Simulation summary

Formula	Space group	System	Functional	Remark	Result	observed
Y2CoZn	Fm-3m	-	DFT (PBEsol)	without LO-TO splitting	top optical phonon 178 cm-1	-
HfCo2Si2	I4/mmm, No. 139	point defect Fe_Si, 1 of 10 replaced	OFR2	-	density of states within about 0.4 eV of the Fermi level 0.599 states/eV per atom	-
AlLuY2O6	R-3, No. 148	-	HSE06 hybrid DFT	-	calculated widest gap near the Fermi level 5.882 eV; calculated gap between filled and empty levels 5.882 eV	-
Hf2Cr3Si	P63/mmc	-	optB88-vdW	-	density of states within about 0.4 eV of the Fermi level 0.908 states/eV per atom	-
Ru6IrAg	P4/mmm	neutral O interstitial, 32-atom cell	DFT (PBEsol)	-	density of states within about 0.4 eV of the Fermi level 1.077 states/eV per atom	-
RhFeS4	P2_1/c, No. 14	(010) surface plane, film 11.0 angstroms in thickness	SevenNet-0 (machine-learned potential)	-	surface energy 0.5 J/m2	-
In2Y2SeS5	Cm, No. 8	-	rev-vdW-DF2	-	energy of mixing from YInSe3 and YInS3 in the P3m1 structure 16.43 meV/atom	-
Zn3Al	P4/mmm	neutral Zn vacancy (next to 4 Al and 8 Zn), 32-atom cell	DFT (PBEsol)	doubtful	density of states within about 0.4 eV of the Fermi level 0.285 states/eV per atom	-
Al2Mo3Ti3	R32, No. 155	-	DFT (PBEsol)	-	density of states within about 0.4 eV of the Fermi level 1.094 states/eV per atom	-
Zr3MgC2	P6_3/mmc, No. 194	neutral point defect C_i, 36-site supercell, all Δμ = 0 relative to the elemental phases	r2SCAN+D3(BJ)-ATM	-	defect formation energy 0.0 eV	-
MgCd7O8	P3m1	Cu substituting for Cd (site 1 of 3), 14.3% Cu	LDA+U	-	net spin moment of the cell 1.025 μB; largest spin moment on one atom 0.711 μB	-
Co2Pt	Pnma	neutral Co-on-Pt antisite, 24-atom cell	r2SCAN meta-GGA	-	mean outward shift of the defect site's first shell of neighbours -0.067 Å; largest shift of a host atom 0.106 Å	-
SrHgO2	R-3m, No. 166	-	MACE-MPA-0+D3(BJ) (machine-learned potential)	-	volume 21 Å³/atom	SrHgO2 (P3221): volume 20.14 Å³/atom (diffraction)
In4SrBa3P4	I4mm, No. 107	-	r2SCAN meta-GGA	-	longitudinal speed of sound in a polycrystal 3.568 km/s; transverse speed of sound in a polycrystal 2.026 km/s; elastic Debye temperature 210.5 K	-
ordered Mg0.5Cd0.5S	Cm, No. 8	-	DFT (PBEsol)	-	density 3.532 g/cm³; mean distance to the nearest neighbour 2.463 Å; lattice constant a 13.47 Å; lattice constant b 4.070 Å; lattice constant c 7.003 Å; β of the conventional cell 100.2 °	-
AgPd2V	Cmmm, No. 65	-	LDA (VWN)	-	calculated band gap 0.0 eV	-